First-principles data

- trigonal H3 La2 Se1 in P-3m1: r²SCAN volume per atom 17 Å³ per atom
- rhombohedral B6 Mg1 V2 in R-3m: GGA-PBE volume per atom 8 Å³ per atom
- rhombohedral Er1 N2 Y1 in R-3m: r2SCAN+rVV10 volume per atom 14 Å³ per atom
- cubic F6 K3 Mo1 in Fm-3m: r2SCAN+U volume per atom 18 Å³ per atom
- hexagonal Cl3 Li4 Nb1 Se2 in P-6m2: HSE06+D3 volume per atom 16 Å³ per atom
- orthorhombic B2 Mg3 N4 in Ccce: r²SCAN volume per atom 14 Å³ per atom
- nevskite (BiSe): r2SCAN+rVV10 volume per atom 30 Å³ per atom [observed: BiSe (Fm-3m): volume 26.87 Å³/atom (diffraction)]
- monoclinic O8 Rb1 Sb1 V2 in C2/m, NM calculation: r²SCAN volume per atom 17 Å³ per atom